| formula | space group | system | experimental value | theory | result |
|---|---|---|---|---|---|
| Mg2SiO4 | #164 | +2.4% [1-100] uniaxial strain, lateral dimensions fixed | unstrained Mg2SiO4 (forsterite, Pnma): optical gap = 7.5 eV (single crystal, onset of absorption, possibly excitonic, band gap may be higher, optical transmission) | HSE12 | calculated band gap 7.03 eV |
| Hf6NiGa2 | P-62m | - | - | BEEF-vdW | volume 19.4 Å³ per atom |
| zircon-type TiSiO4 | - | - | - | PBEsol | bulk modulus 238 GPa |
| AuNb2C | #166 | biaxially strained by +0.5% in the (10-10) plane | - | LDA | density of states within about 0.2 eV of the Fermi level 0.478 states/eV per atom; mean Fermi velocity 4.917 10⁵ m/s; energy relative to the unstrained cell 0.826 meV/atom; mean in-plane stress, positive in tension 1.889 GPa |
| Ta4W2Mo3 | P-3m1 | - | - | HSE03 | calculated band gap 0.00 eV |
| wurtzite AlN | #186 | - | band gap = 6.28 eV | HSE06 | calculated band gap 5.62 eV |
| Sr2C3 | #58 | - | - | DD-RSH-CAM+SOC | calculated smallest direct gap 2.716 eV |
| ZnSe | #156 | - | ZnSe (F-43m): volume = 22.76 Å³/atom (diffraction) | CHGNet 0.3.0+D3(BJ) (machine-learned potential) | volume 22.7 Å³ per atom |